Simulation summary

Cs2Hf2O5 (Fddd); GGA-PBE; E_f: -2.67 eV/atom
hexagonal Gd2O2S (P-3m1); GGA-PBE; E_f: -3.14 eV/atom; vs experimental value: formation enthalpy -1744 kJ/mol (powder, average of compiled experimental values)
Ba5Nb2O9(O2) (C2); r²SCAN; E_f: -2.96 eV/atom
Cs2ZrF6 (cesium hexafluorozirconate) (P-3m1); PBE0; E_f: -3.58 eV/atom
Cr2H(NH2)5 (P1); r²SCAN; E_f: -0.41 eV/atom
TiTaSi (P4/nmm); r²SCAN; E_f: -0.61 eV/atom
Mn5O8 (R-3m); r²SCAN; E_f: -2.06 eV/atom
NbIBr2Cl (Immm); r2SCAN+rVV10; E_f: -1.07 eV/atom
Cs4Fe3I5O24 (P2/m); r2SCAN+U; E_f: -0.95 eV/atom
(SF3)(BF4) (trifluorosulfonium tetrafluoroborate) (R3m); r2SCAN+D4; E_f: -2.36 eV/atom; vs experimental value: (SF3)(BF4) (phase not stated): formation enthalpy -2025 kJ/mol (298 K)
TlTe (I4/mcm); HSE06; E_f: -0.26 eV/atom
Y2HfWO8 (I-4); r²SCAN; E_f: -3.40 eV/atom